DFT-r2SCAN run on LuO2 (Immm) finished: calculated Eg^dir = 3.995 eV
DFT-PBEsol run on AlBNbTi2 (P4/mmm) finished: electronic density of states near the Fermi level (within about 0.2 eV) = 0.613 states/eV per atom, VRH shear modulus G = 92.31 GPa, VRH Young's modulus = 230.0 GPa, second-order elastic constant C11 = 320.3 GPa, second-order elastic constant C12 = 49.66 GPa, second-order elastic constant C13 = 67.42 GPa
HSE06+BSE run on α-N (Pa-3) finished: EB of the lowest-lying direct exciton = 6.441 eV, real part of the complex refractive index at 589 nm with excitonic effects = 1.395 [observed: N2 (Pa-3): refractive index = 1.22 (film, at 632.8 nm, 20 K)]
DFT-HSE06 run on AlCuLiSc (F-43m), constrained to the LiScAuAl lattice finished: electronic density of states near the Fermi level (within about 0.2 eV) = 0.127 states/eV per atom
PET-MAD-S 1.6 (machine-learned potential) run on Cs2TiBr5I (I4mm) finished: bulk elastic modulus = 11 GPa
TPSS run on Ga2Ni3W (P4/mmm) finished: V/N = 12.3 Å³ per atom
DFT-PBEsol run on InOSc3 (Pm-3m) finished: softest optical mode frequency at q = 0 (negative if unstable) = 153.2 1/cm, electron-phonon interaction constant lambda = 0.278, mean free path of electrons at 300 K = 5.862 nm
MACE-MPA-0 (machine-learned potential) run on LuSbSe (I4/mmm) finished: heat of formation = -1.18 eV per atom
DFT-PBEsol run on Hf2ZrRuN4 (P-6m2) finished: V/N = 11.1 Å³ per atom
PET-OMat-S (machine-learned potential) run on Sc4InGaN6 (P2/m) (remark: without LO-TO splitting) finished: highest phonon wavenumber at q = 0 (without LO–TO splitting) = 633 1/cm
DFT-r2SCAN run on CdHgSe4Zn2 (Amm2) finished: conduction-band effective mass = 0.07 m_e
DFT-r2SCAN run on K2LiNaTe4Zn2 (C222) finished: εs = 13.9
DFT (LDA) run on NiTi2V (P4/mmm) finished: electronic density of states near the Fermi level (within about 0.2 eV) = 1.106 states/eV per atom, average Fermi velocity = 3.027 10⁵ m/s
mBJ run on 3R-CuLaO2, +3% axial strain in the [11-20] direction finished: calculated Eg^dir = 2.795 eV
SevenNet-l3i5 (machine-learned potential) run on Ge2LaPtSn (I4mm) (remark: without LO-TO splitting) finished: highest phonon wavenumber at q = 0 (without LO–TO splitting) = 233 1/cm
DFT (LDA) run on 4H-Ag (P6_3/mmc), -1.2% axial strain in the [11-20] direction finished: electronic density of states near the Fermi level (within about 0.2 eV) = 0.266 states/eV per atom, average Fermi velocity = 13.69 10⁵ m/s, uniaxial tensile stress (negative in compression) = -1.168 GPa
mBJ run on Al5As2InN4 (R3) finished: calculated Eg^dir = 2.300 eV
DFT-PBEsol run on Bi2OSe2 (C2/m) finished: conduction-band effective mass = 0.19 m_e
PET-OMat-S (machine-learned potential) run on MgSc2Cd (P4/mmm) finished: softest optical mode frequency at q = 0 (negative if unstable) = 65.73 1/cm
DFT-r2SCAN run on AgGaSeTe (I2_12_12_1) finished: Debye temperature (elastic) = 188.6 K
DFT-PBEsol run on Pd7Zn (Fm-3m), constrained to the Au7Zn lattice finished: calculated energy gap = 0.00 eV
MS1 run on ordered NaBr0.5Cl0.5 (Cmmm) finished: V/N = 33.3 Å³ per atom
DFT-HSE06 run on rhombohedral Sb, (10-10) biaxial strain, ε = +3% finished: softest optical mode frequency at q = 0 (negative if unstable) = 122.3 1/cm
DFT-PBEsol run on SrRuHgH6 (R3m) finished: Debye temperature (elastic) = 261.1 K
DFT-PBEsol run on AgPd2Sn (P4mm) (remark: doubtful) finished: average Fermi velocity = 5.736 10⁵ m/s
PET-MAD-S 1.6+D3(BJ) (machine-learned potential) run on post-perovskite GeMgO3 (Cmcm), (010) biaxial strain, ε = +2% finished: V/N = 9.3 Å³ per atom [observed: unstrained GeMgO3 (C2/c): volume = 10.88 Å³/atom (293 K, diffraction)]
DFT-r2SCAN run on Mg2BeHgS4 (R3m) finished: softest optical mode frequency at q = 0 (negative if unstable) = 16.18 1/cm
DFT-PBEsol run on BrI2K (P6_3/mmc) finished: conduction-band effective mass = 0.71 m_e
PET-MAD-S 1.6 (machine-learned potential) run on Cd5HgSSe5 (R3) (remark: without LO-TO splitting) finished: highest phonon wavenumber at q = 0 (without LO–TO splitting) = 256 1/cm
DFT-PBEsol run on Fe3MnNi2Pt6 (C2/m) (remark: not the ground state) finished: mean Ni–neighbor distance (12 nearest neighbors) = 2.660 Å, mean Mn–neighbor distance (12 nearest neighbors) = 2.674 Å
PET-OMat-S (machine-learned potential) run on Ca6S6Se2Zr (Fm-3m) finished: softest optical mode frequency at q = 0 (negative if unstable) = 92.29 1/cm
DFT-r2SCAN run on SrSn2As2 (R-3m) finished: V/N = 28.0 Å³ per atom [observed: volume = 27.27 Å³/atom (diffraction)]